Computed values

Ba3Mg2Hf3Sb10 (Amm2) by PET-OMat-S (machine-learned potential) => mean atomic volume 28.2 Å³ per atom
GeSi2O6 (C222), +3% axial strain in the [001] direction by MACE-MPA-0 (machine-learned potential) => energy difference ΔE with respect to the unstrained lattice 3.382 meV/atom, applied uniaxial stress (σ > 0 for tension) 2.482 GPa
hafnium germanate (Pc) by SevenNet-0+D3(BJ) (machine-learned potential) => bulk modulus B0 194 GPa [expt.: HfGeO4 (I41/a): bulk modulus = 242 GPa]
AsGaAlP3 (P3m1) by PBE => mean atomic volume 22.8 Å³ per atom
PtNiSi2 (Pmn21), -1.6% equibiaxial strain in (100) by PBE => lattice constant a 3.586 angstrom, length of lattice vector b 5.318 angstrom, unit-cell edge length c 5.751 angstrom, ρ_calc 9.385 g/cc, mean distance to the closest neighbouring atom 2.360 angstrom, minimum distance from Pt to its nearest neighbors 2.353 angstrom
PbSnTe2 (R-3m) by AM05 => mean atomic volume 32.5 Å³ per atom
platinum digermanide (Pnnm), +1% equibiaxial strain in (001) by PBEsol => electronic DOS in a window of about ±0.2 eV centered on the Fermi energy 0.370 states/eV per atom, energy difference ΔE with respect to the unstrained lattice 2.500 meV/atom, ⟨σ∥⟩ (tension positive) 2.645 GPa
CoCu (P-3m1) by PBEsol => electronic DOS in a window of about ±0.2 eV centered on the Fermi energy 0.526 states/eV per atom, average Fermi velocity 4.956 10⁵ m/s, spin polarization near EF -39.90 %, largest single-site spin moment (m_max) 1.725 Bohr magnetons
silica (P213) by MACE-MPA-0 (machine-learned potential) => mean atomic volume 15.9 Å³ per atom [expt.: volume = 15.29 Å³/atom (diffraction)]
Fe2CoMn (R3m) by LAK => net magnetic moment μ 2.56 μ_B/atom
InBP2 (P3m1) by PET-OMat-S (machine-learned potential) => Voigt–Reuss–Hill shear modulus 43.73 GPa, Hill Young's modulus EH 110.9 GPa, single-crystal elastic constant C11 112.3 GPa, single-crystal elastic constant C12 34.00 GPa, single-crystal elastic constant C13 64.44 GPa, single-crystal elastic constant C33 226.4 GPa
Sc3Ni2GeSi2 (Cmcm) by PBE => largest single-site spin moment (m_max) 0.000 Bohr magnetons
MoSeTe (P-6m2) by HSE06@PBE => calculated Eg (direct) 1.073 eV
Pt5RuGe2Si (Pm), +2% equibiaxial strain in (100) by PBE => longest Si bond length in the first coordination shell 2.557 angstrom, relative change in the (100) interplanar spacing -3.053 %
Ni2CN (P4/mmm), using the V2CN cell parameters by LDA => net magnetic moment μ 0.00 μ_B/atom
GaSbSeTe2, sheet by HSE03 (remark: doubtful) => ionization energy 4.74 eV